First-principles data

Compound  Symmetry  Case  Theory  Formation enthalpy [eV per atom]  experiment
MnMoP<sub>2</sub>  P6<sub>3</sub>/mmc  -  PET-OMat-S (machine-learned potential)  -0.60  -
C14 Mn<sub>2</sub>Zr  P6<sub>3</sub>/mmc  spins ferromagnetic  rev-vdW-DF2  -0.24  Mn2Zr (P63/mmc): formation enthalpy = -66.6 kJ/mol (high-temperature drop calorimetry)